{"formula": "NbTiO4", "sg": "I41md", "xc": "r2SCAN+U", "shear modulus G [GPa]": 93, "Young's modulus E [GPa]": 243}
{"formula": "AcAsO", "sg": "P2221", "xc": "HSE06", "calculated smallest direct band-gap energy Eg,dir [eV]": 1.09}
{"formula": "Mo13Nb3", "sg": "R-3m", "case": "spin-orbit: if heavy", "xc": "r2SCAN", "r2SCAN square-wire resistivity ρ (w = 8 nm, T = 300 K, any SOC correction included) [μΩ·cm]": 12.8}
{"formula": "CoFe4V", "sg": "P4/mmm", "case": "(116) surface plane", "xc": "r2SCAN", "γ_surf [J m-2]": 2.83}
{"formula": "ordered Mg0.5Cd0.5Se", "sg": "P-4m2", "xc": "PBEsol, with HSE06's band energies", "product of the electron mobility and the 3/2 power of the relative DOS effective mass [cm²/Vs]": 26, "electron mobility along [001] (tetragonal) or [0001] (trigonal or hexagonal) [cm²/Vs]": 360}
{"formula": "rock-salt NiO", "xc": "r2SCANh", "volume per atom [Å³/atom]": 9.0, "measured": "volume 9.11 Å³/atom (diffraction)"}
{"formula": "Cu3BiS3", "sg": "P212121", "xc": "r2SCAN", "bulk modulus B [GPa]": 43}
{"formula": "Sc2OsRh", "sg": "Fm-3m", "xc": "r2SCAN", "E_form [eV/atom]": -0.74}
{"formula": "La2Be2O5", "sg": "C2/c", "xc": "HSEsol", "E_form [eV/atom]": -3.30}
{"formula": "Bi2MgCaSr", "sg": "Cmc21", "xc": "r2SCAN+rVV10", "max. principal κL (300 K, BTE, r2SCAN) [W/m·K]": 2.22}
{"formula": "ordered InSe0.75S0.25", "sg": "P63mc", "xc": "strained cells' stresses (r2SCAN+rVV10)", "longitudinal modulus CL as entered in AMSET [GPa]": 50}
{"formula": "Sr2GeO4", "sg": "P21/c", "xc": "AMSET without the carriers' screening of phonons (r2SCAN's bands fitted to HSE06's, with spin-orbit coupling)", "ratio of POP to total scattering rate for electrons in the pristine crystal at T = 900 K [%]": 99, "n-type power factor anisotropy at 900 K (AMSET, best-axis peak over worst-axis value at the same doping)": 1.1, "maximum n-type power factor along the best axis at 900 K (AMSET) [μW/(cm K²)]": 1.9, "electrical conductivity σ calculated with AMSET for 10¹⁹ cm⁻³ electron doping at 900 K [S/cm]": 9, "electron mobility at n = 10¹⁹ cm⁻³ and 900 K (AMSET) [cm²/Vs]": 6}
{"formula": "MoIn2O6", "sg": "P42/mnm", "xc": "r2SCANh, of the electrons alone, at long wavelengths", "birefringence magnitude": 0.116, "refractive index n": 2.302}
{"formula": "pyrochlore Sn2Tm2O7", "xc": "r2SCAN", "shear modulus G [GPa]": 107, "Young's modulus E [GPa]": 271}
{"formula": "AlTi4ON2", "sg": "P63/mmc", "xc": "r2SCAN", "E_form [eV/atom]": -1.81}
{"formula": "Ti3InN2", "sg": "P63/mmc", "xc": "r2SCAN, at 300 K with vibrations", "r2SCAN volume at 300 K including vibrational effects [Å³/atom]": 12.81}
{"formula": "AlCd2AgSe4", "sg": "I-42m", "xc": "PBEsol, with HSE06's band energies", "p-type weighted mobility μp(md*/m0)^(3/2) [cm²/Vs]": 61, "μh ⊥ c (tetragonal, trigonal or hexagonal) [cm²/Vs]": 28}
{"formula": "HfOS", "sg": "P213", "case": "gap: HSE06, wavelength: 193, period: 100, width: 30, height: 150", "xc": "an index that was given by hand", "remark": "with an index that was given by hand", "wire-grid PER at 193 nm [dB]": 37.3, "transmittance of the wire-grid polariser at a wavelength of 193 nm [%]": 23, "n (film, λ = 193 nm)": 2.53, "Im(ñ) of the film at 193 nm": 1.19}
{"formula": "RhLa3O6", "sg": "R-3", "xc": "r2SCAN", "max. principal κL (300 K, BTE, r2SCAN) [W/m·K]": 6.18}
{"formula": "Al2Ca4Si2O11", "sg": "R-3c", "xc": "r2SCAN+rVV10", "volume per atom [Å³/atom]": 10.7}
{"formula": "ZnNi3Sc3", "sg": "Cmcm", "case": "(001) surface plane, without spin polarization", "xc": "r2SCAN", "γ_surf [J m-2]": 1.68}
{"formula": "Ta4SiC2", "sg": "Cmcm", "xc": "r2SCAN", "volume per atom [Å³/atom]": 13.4}
{"formula": "ScZr2N3", "sg": "I4/mmm", "case": "(001) surface", "xc": "r2SCAN", "electron work function [eV]": 1.86}
{"formula": "W4Gd2O15", "sg": "P21/c", "xc": "Boltzmann equation in r2SCAN+U", "remark": "without scattering by spins", "lattice thermal conductivity anisotropy κ_max/κ_min at 300 K (r2SCAN+U, BTE)": 1.53, "smallest principal value of the lattice thermal conductivity tensor at 300 K from the Boltzmann transport equation with r²SCAN+U [W/m·K]": 0.78, "average lattice thermal conductivity at 300 K (r2SCAN+U) [W/m·K]": 1.01}